CaF2-type nickel disilicide, at 16 GPa by DFT-PBE → D(E) averaged from about 0.2 eV below to about 0.2 eV above E_F 0.284 states/eV per atom, mean Fermi speed 6.274 10⁵ m/s
ScLaBr4Cl2 in Pm, under uniaxial strain of -0.75% in the [001] direction by DFT-r2SCAN (remark: doubtful: the cell may not be fully relaxed) → electron effective mass 2.22 m0
cubic SrVO3 in Pm-3m, spins alternating (111) planes by HSEsol (remark: doubtful: a missing or small moment may come from starting with too little spin, or none) → maximum local spin moment 0.000 μ_B
SnKAs in P63mc by DFT-r2SCAN → cell parameter a 4.138 Å, c 12.81 Å, density 4.067 g cm⁻³, average nearest-neighbor distance 2.921 Å; vs measured: a = 4.103, c = 12.845 Å (diffraction)
CuCdO2 in P3m1 by RPBE → D(E) averaged from about 0.4 eV below to about 0.4 eV above E_F 0.409 states/eV per atom, spin polarisation near the Fermi level -1.13 %, maximum local spin moment 0.558 μ_B
cadmium iodide, two-dimensional (2D) nanosheet, both in-plane lattice constants changed by +4% by DFT-r2SCAN → calculated band gap 3.04 eV
magnesium hafnate in I4/mcm by HSE06@PBE → calculated min. direct gap 3.617 eV
chalcopyrite copper aluminum disulfide by PBE+D3(BJ) → electron effective mass 0.21 m0; vs measured: electron mass 0.12 m_e (single crystal, exciton reflectivity analysis)
GeSi5N8 in Pm by DFT-PBEsol → calculated min. direct gap 4.007 eV
Co3Ir2Si10 in R-3m by PET-OMat-S (machine-learned potential) → lowest optical-branch frequency at the BZ center (negative for an imaginary mode) 52.01 cm^-1
Sr2SO in P4/mmm by DFT-PBE (remark: doubtful: it includes the strain energy of another functional's geometry) → formation enthalpy -2.21 eV per atom
Ni5Pt3Ge3Si5 in Pm, +1.5% equibiaxial strain in (001) by DFT-PBEsol → volume per atom 13.7 Å³/atom
szomolnokite (H2FeSO5), [100]–[010] shear strain: +1.5% by DFT-r2SCAN (remark: not the ground state) → average nearest-neighbor distance 1.375 Å, shortest bond length from O to its first coordination sphere 0.986 Å, maximum distance from O to its first-shell neighbors 1.768 Å
Bi2Li5Na in P3m1 by DFT-PBEsol → direction-averaged hole mass m_h (harmonic mean) 0.202 m0, Hill shear modulus 18.25 GPa, isotropic Young's modulus in the Voigt–Reuss–Hill (VRH) scheme 43.88 GPa, elastic stiffness coefficient c11 59.15 GPa, elastic stiffness coefficient c12 14.08 GPa
Hf2SnO6 in Immm by SevenNet-l3i5 (machine-learned potential) → volume per atom 11.1 Å³/atom
CoRu in P4/nmm by DFT-PBEsol → magnetic moment 0.60 μ_B/atom
WMoS3Se in P3m1 by GFN1-xTB (tight binding) (remark: doubtful: it relaxed to a cell whose proportions differ from the given one's by over 8%) → volume per atom 17.7 Å³/atom
SrTiO3 in R3m, on the lattice of BaTiO3 by GW (G₀W₀@LDA) → calculated band gap 4.13 eV; vs measured: unstrained SrTiO3 (perovskite): band gap 3.2 eV (indirect, approximate)
lithium indium diselenide in I4/mcm by DFT (LDA) → volume per atom 22.0 Å³/atom
Zn2Hg2S3Se in P3m1, +2.4% equibiaxial strain in (11-20) by PET-OMat-S (machine-learned potential) → strain energy E_s 8.023 meV atom⁻¹, direction-averaged in-plane stress σ_ip (positive for tension) 2.173 GPa
RuTi in Pm-3m, in the VRu lattice by DFT-PBEsol → average nearest-neighbor distance 2.572 Å, mean bond length between the Ti site and its 8 nearest neighbours 2.572 Å
C49 titanium disilicide in Cmcm by DFT-r2SCAN → volume per atom 14.2 Å³/atom; vs measured: TiSi2 (Fddd): volume 14.14 Å³/atom (diffraction)
CrSnO5 in Pm by DFT-PBEsol → volume per atom 12.1 Å³/atom
ideal β-cristobalite silica by DFT-PBEsol → calculated band gap 5.79 eV; vs measured: SiO2 (phase not stated): band gap 9.0 eV (indirect)
spinel magnesium orthogermanate, +1% equibiaxial strain in (110) by rigid-ion Morse (force field) → strain energy E_s 2.057 meV atom⁻¹, direction-averaged in-plane stress σ_ip (positive for tension) 3.113 GPa
TaHfSi4 in F222 by DFT-PBE → D(E) averaged from about 0.2 eV below to about 0.2 eV above E_F 0.220 states/eV per atom
GeSi3 in R3m by DFT-r2SCAN (remark: without LO-TO splitting) → highest optical phonon frequency at Γ 500 cm^-1; vs measured: Si0.75Ge0.25 (diamond-type random alloy, Fd-3m): highest zone-centre phonon 502 cm⁻¹ (film, 300 K, Raman scattering)
Fe2P-type barium chloride by r2SCAN+rVV10 → calculated band gap 5.00 eV
MnNiF4 in Cmmm by MACE-MPA-0 (machine-learned potential) → volume per atom 12.8 Å³/atom
MoAg in R-3m by DFT (LDA) → D(E) averaged from about 0.2 eV below to about 0.2 eV above E_F 0.753 states/eV per atom, mean Fermi speed 5.922 10⁵ m/s
GaAl2 in I4/mmm by AM05 (remark: doubtful: the k-mesh, or the interpolation on it, may be too coarse) → D(E) averaged from about 0.2 eV below to about 0.2 eV above E_F 0.348 states/eV per atom, mean Fermi speed 13.25 10⁵ m/s
marcasite ruthenium diphosphide by DFT (LDA) → electron effective mass 0.66 m0